With AM05, we obtain for orthorhombic B4PAsSb2 (space group Pmm2) a theoretical direct band gap of 0.300 eV.

Calculations on monoclinic HfZr2Ni4As4 (space group Pm) with SevenNet-l3i5 (machine-learned potential) yield a volume per atom of 16.4 Å3/atom.

Calculations on rhombohedral Rb3VSeTe3 (space group R3m) with rSCAN yield a hole effective mass mh* harmonically averaged over directions of 0.826 m₀.

With r2SCAN+D3(BJ), we obtain for monoclinic Cs4Rb4ZnHgBi4 (space group C2/m) (at 1 GPa) a theoretical direct band gap of 0.857 eV.

With DFT-r2SCAN, we obtain for cubic W (space group Im-3m) a volume per atom of 15.9 Å3/atom. As measured, W (Im-3m) has a volume of 15.85 Å³/atom (diffraction).

Calculations on thortveitite-type In2Si2O7 (-4.5% biaxial strain in the (010) plane) with DFT-r2SCAN yield a theoretical direct band gap of 3.576 eV.

With DFT-HSE06, we obtain for trigonal InAl5P2As4 (space group P3m1) (at 2 GPa) a unit-cell edge length a of 3.978 Å, a c lattice constant of 19.55 Å, a theoretical density of 3.790 g/cm3, a mean NN distance of 2.412 Å, a shortest As–neighbor distance in the first coordination shell of 2.418 Å and a longest As bond length in the first coordination shell of 2.602 Å.

Calculations on orthorhombic Rb2PdS2 (space group Cmc21) with DFT (LDA) (remark: doubtful: it includes the strain energy of another functional's geometry) yield a ΔEf of -1.00 eV atom⁻¹.

With RPA@r2SCAN, we obtain for monoclinic AsS2 (space group C2/m) (remark: doubtful: it includes the strain energy of another functional's geometry) a ΔEf of -0.15 eV atom⁻¹.

With DFT-PBEsol, we obtain for hexagonal TiNiAl (space group P63/mmc) a volume per atom of 13.5 Å3/atom.

Calculations on monoclinic RbReO3Cl (space group P21/m) with PBEsol+SOC yield a DOS near EF (about ±0.4 eV) of 0.279 states/eV per atom, a largest single-site spin moment (m_max) of 0.205 μB and a maximum on-site orbital magnetic moment (absolute value) of 0.014 μB.

With DFT-r2SCAN, we obtain for monoclinic K2InGaTe4 (space group C2) an effective mass of electrons of 0.32 m₀.